DFT results

| crystal | space group | system | expt. | functional | theoretical E_g (direct) [eV] |
|---|---|---|---|---|---|
| InGaAlSb3 | Imm2 | +3% shear strain between [010] and [100] | - | HSE06@PBE | 0.797 |
| cubic K2SiF6 | Fm-3m | +1% biaxial strain in the (111) plane | unstrained K2SiF6 (Fm-3m): optical gap 9.6 eV (powder, 7.3 K, exciton peak in synchrotron VUV luminescence excitation spectrum) | PBE | 8.090 |